Computed values

When Zr3Te4 (space group R-3m) is calculated with rVV10, the volume is 28.9 A^3/atom.

We ran hybrid DFT (HSE06) on beta-PtO2 (space group Pnnm) (-4.5% uniaxial strain along [001]) and found that its computed energy band gap is 2.00 eV. Experimentally, PtO2 (P-3m1) has a band gap of 1.3 eV (film, optical).

We ran RS-DDH+SOC on NaCl2 (space group I4/mmm) and found that its computed energy band gap is 6.00 eV.

When Nb2Pd (space group Fmmm) (+1% biaxial strain in the (100) plane) is calculated with PET-MAD-S 1.6 (machine-learned potential) (remark: without LO-TO splitting), the highest-frequency Γ mode without LO–TO splitting is 213 cm^-1.

When BaCdPt2O6 (space group Amm2) is calculated with DFT (r2SCAN), the formation energy per atom is -1.22 eV/atom.

When InSb (indium monoantimonide) is calculated with DFT (LDA), the volume is 33.7 A^3/atom. In experiments on it, the volume is 33.98 Å³/atom (diffraction).

We ran DFT (LDA) on WMoSi2 (space group P4mm) and found that its electronic DOS in a window of about ±0.2 eV centered on the Fermi energy is 0.330 states/eV per atom and its average electron speed at the Fermi level is 4.231 10⁵ m/s.

When Ba4Hf3SnO12 (space group P4/mmm) is calculated with DFT (r2SCAN), the formation energy per atom is -3.36 eV/atom.

When Li2GeSe3 (space group Imm2) (+1% biaxial strain in the (001) plane) is calculated with hybrid DFT (HSE06), the computed direct gap Eg,dir is 1.602 eV, the strain energy is 0.720 meV per atom and the direction-averaged in-plane stress σip (positive for tension) is 0.482 GPa.

We ran rVV10 on HfPtSSe3 (space group P3m1) and found that its computed direct gap Eg,dir is 0.915 eV.

We ran DFT-PBEsol on Li2CN2 (dilithium cyanamide) (space group R-3m) (remark: without LO-TO splitting) and found that its highest-frequency Γ mode without LO–TO splitting is 2113 cm^-1. When Li2CN2 (I4/mmm) is measured, the highest zone-centre phonon is 2035 cm⁻¹ (powder, diffuse-reflectance FTIR).

When BaRhGa (space group P4/nmm) is calculated with DFT (r2SCAN), the electronic DOS in a window of about ±0.2 eV centered on the Fermi energy is 0.243 states/eV per atom, the isotropic shear modulus μ (Hill approximation) is 17.79 GPa, the VRH Young's modulus is 43.24 GPa, the elastic stiffness c11 is 94.57 GPa, the elastic stiffness c12 is 34.12 GPa and the elastic stiffness c13 is 11.98 GPa.

When Y3Ru2Pt (space group P4/mmm) is calculated with PET-OMat-S (machine-learned potential), the compression modulus is 111 GPa.

We ran DFT (r2SCAN) on SrGaAlTeSe3 (space group Aem2) and found that its volume is 28.9 A^3/atom.

When MgCdSi2P4 (space group I-4) is calculated with LMBJ, the computed energy band gap is 2.16 eV.

We ran MACE-MPA-0 (machine-learned potential) on SiC (space group P42/mnm) (-1.6% biaxial strain in the (001) plane) and found that its volume is 10.8 A^3/atom. Measurements on unstrained SiC (R3m) find a volume of 10.36 Å³/atom (diffraction).

We ran B3PW91 on K2AgSb (space group Cmcm) (-0.75% uniaxial strain along [100]) and found that its computed direct gap Eg,dir is 2.389 eV, its strain energy is 0.237 meV per atom and its uniaxial stress (tension positive) is -0.270 GPa.

We ran PET-MAD-S 1.6 (machine-learned potential) on ScInAlN3 (space group P3m1) (-2.25% uniaxial strain along [1-100]) and found that its κl,avg (300 K) is 9.812 W/(m·K), its κL perpendicular to c at 300 K is 9.879 W/(m·K), its lattice thermal conductivity κL along c at 300 K is 9.680 W/(m·K) and its κl,avg (300 K, no isotope scattering) is 9.820 W/(m·K).

We ran DFT-PBEsol on BaSr3Al8 (space group P3m1) and found that its electron-phonon resistivity at 300 K is 32.6 μΩ-cm.

We ran DFT (LDA) on α-selenious anhydride (+0.75% shear strain between [110] and [001]) and found that its computed direct gap Eg,dir is 3.820 eV.

We ran hybrid DFT (HSE06) on Zr2VAl3 (space group R-3m) (+2.4% uniaxial strain along [0001]) and found that its computed energy band gap is 0.00 eV.

We ran DFT (r2SCAN) on ZrMoN2 (space group P-6) and found that its a is 5.270 Å, its unit cell dimension c is 5.849 Å, its density is 7.620 g/cm3 and its mean nearest-neighbor separation is 2.098 Å.

When Sr4ZnTl (space group P4/mmm) is calculated with DFT-PBEsol, the compression modulus is 20 GPa.

We ran optB88-vdW on Rb2SrCdCl6 (space group Fm-3m) and found that its electron band mass is 0.39 m_0.